DFT results

PBE predicts that an isolated sheet of Mo2S3Se (uniaxial ε = -0.75% along the shortest lattice translation) has a calculated lowest direct band-gap energy E_dir of 1.635 eV.

GW (G0W0 from PBE) gives HfZr3O8 (P-4m2, tetragonal) (under biaxial strain of -2.4% in the (001) plane) a calculated lowest direct band-gap energy E_dir of 5.913 eV.

LDA predicts that NaTlH4N2 (Pm) (at 3 GPa) has a calculated lowest direct band-gap energy E_dir of 1.090 eV.

HSE06@PBE gives InB3N4 (C2/m, monoclinic) a calculated lowest direct band-gap energy E_dir of 1.343 eV.

LDA gives Ga4TeSeS2 (Pm, monoclinic) a calculated lowest direct band-gap energy E_dir of 1.526 eV.

rev-vdW-DF2 predicts that AlN (aluminum nitride) (P63/mmc, hexagonal) has a calculated lowest direct band-gap energy E_dir of 2.556 eV. As measured, AlN (F-43m) has a smallest direct gap of 5.93 eV (film, spectroscopic ellipsometry).

HSE06@PBE gives an isolated sheet of PbSnCl4 a calculated lowest direct band-gap energy E_dir of 3.807 eV.

PBE0@PBE gives AlGa3N4 (Cm, monoclinic) (strained +1.5% in shear between [001] and [010]) a calculated lowest direct band-gap energy E_dir of 4.549 eV. Experimentally, AlGa3N4 (alloy, P63mc) has a band gap of 3.95 eV (film, 106 nm, 300 K, spectroscopic ellipsometry).

HSE06@PBE predicts that ZrSiO4 (I41/amd) has a calculated lowest direct band-gap energy E_dir of 7.157 eV.

PBE predicts that an isolated sheet of TiHfS2Se2 has a calculated lowest direct band-gap energy E_dir of 0.749 eV.

HSE06 predicts that In3GaSe2S2 (P3m1) (+3% biaxial strain in the (0001) plane) (remark: doubtful: the step to a band edge, which was taken from another method's bands, may not hold here) has a calculated lowest direct band-gap energy E_dir of 0.818 eV.

revTPSS predicts that an isolated sheet of SnGeSe2 (in-plane ε_xx = ε_yy = +4%) has a calculated lowest direct band-gap energy E_dir of 1.322 eV.

PBE gives In2TeS (Ima2, orthorhombic) (remark: doubtful: the gap is so narrow that the bands may be crossed or inverted) a calculated lowest direct band-gap energy E_dir of 0.058 eV.

PBE gives MgZnGe2O6 (R3, rhombohedral) a calculated lowest direct band-gap energy E_dir of 3.095 eV.

PBEsol gives Mg3Zn2O5 (R-3m) (-3% uniaxial strain along [0001]) a calculated lowest direct band-gap energy E_dir of 2.992 eV.

B3LYP gives Si5Ge3 (P-43m) a calculated lowest direct band-gap energy E_dir of 1.711 eV.